First-principles data

Q: What does DFT-PBEsol give for LiAl2NbO6 (R3) (remark: without LO-TO splitting)?
A: The highest Γ-point phonon frequency is 733 1/cm.

Q: What does DFT-r2SCAN give for NbAu (Pnma) (remark: without LO-TO splitting)?
A: The highest Γ-point phonon frequency is 208 1/cm.

Q: What does PET-OMat-S (machine-learned potential) give for Nb2MnPd9 (P4/mmm) (remark: without LO-TO splitting)?
A: The highest Γ-point phonon frequency is 212 1/cm.

Q: What does EAM (force field) give for CoAg4Cu5 (P3m1) (remark: without LO-TO splitting)?
A: The highest Γ-point phonon frequency is 258 1/cm.

Task: estimate the PET-OMat-S (machine-learned potential) result for InGa6P3Sb4 (R3m) (remark: without LO-TO splitting).
Answer: highest Γ-point phonon frequency 335 1/cm

Q: What does MACE-MPA-0 (machine-learned potential) give for EuSrTi2O6 (I-42m) (remark: without LO-TO splitting)?
A: The highest Γ-point phonon frequency is 753 1/cm.

Experiment gives SiC (3-layer polytype, F-43m) a highest zone-centre phonon of 795 cm⁻¹ (Raman).
Task: estimate the DFT-PBEsol result for silicon carbide (P-3m1) (remark: without LO-TO splitting).
Answer: highest Γ-point phonon frequency 939 1/cm

Q: What does MACE-MPA-0 (machine-learned potential) give for MgV3Fe8 (R3m) (remark: without LO-TO splitting)?
A: The highest Γ-point phonon frequency is 334 1/cm.